Calculated properties

ilmenite-type ZnSnO₃, +1.5% biaxial strain in the (0001) plane | DFT (PBE) | mean atomic volume: 12.3 Å^3/atom
Ga₃PBi₂ (Imm2, orthorhombic) | DFT (PBEsol) | mean atomic volume: 27.3 Å^3/atom
CuCrTe2 (P-3m1) | vdW-DF-cx | mean atomic volume: 20.8 Å^3/atom
Cs₂BiVO₄ (C2, monoclinic) | DFT (PBE) | mean atomic volume: 25.5 Å^3/atom
TiNiSi (P6̄2m, hexagonal) | r2SCAN meta-GGA | mean atomic volume: 13.0 Å^3/atom [experiment: TiNiSi (Pnma): volume = 13.19 Å³/atom (diffraction)]
Cs₂PdI₆ (I4/mmm, tetragonal) | PET-OMat-S (machine-learned potential) | mean atomic volume: 44.6 Å^3/atom
HgCdSe₂ (P3m1, trigonal) | Stillinger-Weber (force field) | mean atomic volume: 27.9 Å^3/atom
MgCu2-type ZrFe₂, -0.75% uniaxial strain along [110] | MACE-MPA-0 (machine-learned potential) | mean atomic volume: 14.7 Å^3/atom [experiment: unstrained ZrFe2 (Fd-3m): volume = 14.83 Å³/atom (diffraction)]
Ti₂CO (R3̄m, rhombohedral), +2% biaxial strain in the (11-20) plane | MACE-MPA-0 (machine-learned potential) | mean atomic volume: 10.4 Å^3/atom
InGaP₂ (P3m1, trigonal) | r²SCAN+rVV10 | mean atomic volume: 22.7 Å^3/atom
RbKAl₂Cl₈ (Cmmm, orthorhombic) | DFT-LDA | mean atomic volume: 24.7 Å^3/atom
ReMoO₆ (P4/mbm, tetragonal) | r2SCAN meta-GGA | mean atomic volume: 13.3 Å^3/atom